Mean speed of sound, by material and method

hcp Mg: measured: 3.409 km/s (Debye average of CRC Handbook measured speeds) | calculated: DFT (r2SCAN) 3.93 km/s
ZrCoBi (F-43m): measured: 2.849 km/s (polycrystal, 295 K, ultrasonic speeds of sound); 2.8 km/s (polycrystal) | calculated: DFT (r2SCAN) 2.93 km/s
stibnite-type Bi2S3: measured: 1.781 km/s | calculated: r2SCAN+rVV10 1.86 km/s
NaCdSb (Pnma): measured: 1.743 km/s (polycrystal) | calculated: r2SCAN+rVV10 2 km/s